Cu<sub>3</sub>Ni<sub>2</sub>Co in P3m1; SevenNet-0 (machine-learned potential); formation enthalpy: 0.05 eV/atom
NaCl-type stannous selenide; DFT (PBEsol); length of lattice vector a: 5.947 Å [experiment: a = 6.02 Å (cF8)]
(001) HT-clinoenstatite magnesium metasilicate surface, film thickness 9.8 Å; DFT (PBEsol); computed bandgap: 3.06 eV [experiment: bulk MgSiO3 (enstatite, Pbca): band gap 8.8 eV (300 K, normal-incidence specular reflectance)]
Ga<sub>2</sub>InAl<sub>5</sub>Se<sub>8</sub>, 2D sheet; PBE+D3(BJ) (remark: doubtful: it includes the strain energy of another functional's geometry); ΔE<sub>mix</sub> vs. isostructural 2D In<sub>3</sub>GaSe<sub>4</sub> and 2D Al<sub>3</sub>GaSe<sub>4</sub>: -6.367 meV/atom
AlInPt in F-43m; vdW-DF-cx (remark: doubtful); density of electronic states g(E) within roughly 0.4 eV on either side of the Fermi level: 0.425 states/eV per atom
CoAl in R-3m; DFT (PBEsol); density of electronic states g(E) within roughly 0.4 eV on either side of the Fermi level: 0.902 states/eV per atom; spin polarization around the Fermi energy: -31.73 %; maximum site-projected spin moment: 0.693 Bohr magnetons
(11-20) GaInN<sub>2</sub> surface in P3m1, film thickness 6.7 Å; RPBE; electron affinity (EA): 4.11 eV
Al<sub>3</sub>Ga<sub>4</sub>As<sub>7</sub> in R3m, silicon incorporated on the aluminum sublattice (Si<sub>Al</sub>) (site 2 of 3), 1 out of 9; DFT (PBEsol) (remark: doubtful: it relaxed to a cell whose proportions differ from the given one's by over 8%); substitution energy E<sub>sub</sub>: 1.62 eV
(11-20) AlB<sub>3</sub>P<sub>2</sub>As<sub>2</sub> surface in R3m, film thickness 5.1 Å; DFT-LDA; avg. NN distance r<sub>NN</sub>: 1.991 Å; film thickness (nucleus to nucleus): 4.283 Å; shortest interatomic contact: 1.883 Å
SnCdSb<sub>2</sub> in I-42d, indium incorporated on the tin sublattice (In<sub>Sn</sub>), 25% In doping, +0.75% biaxial strain in the (001) plane; DFT (PBEsol) (remark: doubtful); c-axis length: 12.81 Å
Al<sub>4</sub>PAs<sub>2</sub>Sb in P-42m; GFN1-xTB (tight binding); Voigt–Reuss–Hill shear modulus: 25.37 GPa; Young's modulus E in the Hill approximation: 67.92 GPa; stiffness matrix element C11: 93.37 GPa; stiffness matrix element C12: 57.58 GPa; stiffness matrix element C13: 58.67 GPa; stiffness matrix element C33: 95.40 GPa
HfSnO4 in Pnc2, (010) surface, 7.3 Å film; vdW-DF-C09; electron affinity (EA): 5.30 eV
Ge<sub>3</sub>C in P-6m2, neutral missing carbon atom (v<sub>C</sub>), calculated in a cell of 32 atoms; LAK; density of electronic states g(E) within roughly 0.4 eV on either side of the Fermi level: 0.128 states/eV per atom
MgCdZn2S4 in P3m1, (11-20) surface, 4.0 Å film; DFT (PBE); ionization energy: 6.31 eV
(001) Ta<sub>2</sub>TiSi<sub>6</sub> surface in C222, film thickness 13.2 Å; WC (remark: doubtful: it includes the strain energy of another functional's geometry); γ<sub>surf</sub>: 2.68 J/m2
Al<sub>4</sub>YLa<sub>3</sub>O<sub>12</sub> in Im-3m; DFT (PBEsol); ρ: 6.372 g/cm3; avg. NN distance r<sub>NN</sub>: 2.026 Å; length of lattice vector a: 7.488 Å; average bond length from La to its 12 closest atoms: 2.656 Å; average bond length from Y to its 12 closest atoms: 2.623 Å
orthorhombic chromium(III) vanadate; DFT (PBE); computed bandgap: 0.66 eV [experiment: optical gap 2.62 eV (from a Tauc plot for direct transitions, at room temperature, by optical absorption, on a pressed polycrystalline pellet)]
MoReNi4 in C2/m, (100) surface, 11.5 Å film; DFT (PBEsol); WF: 4.69 eV
L12 Ni3Fe in Pm-3m, (111) surface, 8.0 Å film; DFT-LDA (remark: doubtful); spin polarization around the Fermi energy: -65.49 %
MoSiC2 in P3m1; PET-MAD-S 1.6 (machine-learned potential); volume: 11.6 Å3/atom
(10-10) Al<sub>2</sub>Ru<sub>3</sub>Nb surface in P-3m1, film thickness 7.5 Å; PET-MAD-S 1.6 (machine-learned potential); γ<sub>surf</sub>: 2.93 J/m2
Cu<sub>7</sub>InO<sub>4</sub> in C2/m, neutral missing copper atom (v<sub>Cu</sub>) (site 3 of 4), 24-atom supercell, elemental reference states; r2SCAN+SOC (remark: doubtful: it includes the strain energy of another functional's geometry); ΔE<sub>f</sub>: 0.64 eV
Ni<sub>2</sub>PtFe in Cmmm; DFT (PBEsol); compression modulus: 234 GPa
HfZrTiSe6 in R3, sheet, 1 layer; rev-vdW-DF2 (remark: doubtful: it includes the strain energy of another functional's geometry); formation enthalpy: -1.22 eV/atom
GeSi<sub>2</sub>N<sub>4</sub> in Pm, oxygen incorporated on the nitrogen sublattice (O<sub>N</sub>) (site 6 of 8), 1 out of 16; DFT (PBE); length of lattice vector a: 7.800 Å; b-axis lattice constant: 2.979 Å; c-axis length: 7.942 Å; mean dopant-site bond length (CN = 3): 1.888 Å; relative variation of the volume per atom: 0.704 %
(010) NiPtSi<sub>2</sub> surface in Pmc2<sub>1</sub>, film thickness 5.8 Å; DFT (PBEsol); γ<sub>surf</sub>: 2.29 J/m2
dhcp cobalt metal in P6<sub>3</sub>/mmc; EAM (force field); volume: 11.2 Å3/atom [experiment: Co (Fm-3m): volume 11.13 Å³/atom (diffraction)]
Ba3Zr2O7 in I4/mmm, neutral H interstitial, 24-atom cell; DFT-LDA; computed largest energy gap near the Fermi level: 3.176 eV; computed occupied-unoccupied gap: 0.000 eV
SiGe in Pmma; GFN1-xTB (tight binding); Voigt–Reuss–Hill shear modulus: 39.24 GPa; Young's modulus E in the Hill approximation: 100.7 GPa
VTaNb<sub>4</sub>C<sub>2</sub>N<sub>4</sub> in Cm; MACE-MPA-0 (machine-learned potential); volume: 10.8 Å3/atom
wurtzite magnesium monosulfide; DFT (PBE); computed bandgap: 3.48 eV
ZnAl<sub>2</sub>Mg<sub>5</sub> in Amm2; r2SCAN meta-GGA; computed bandgap: 0.00 eV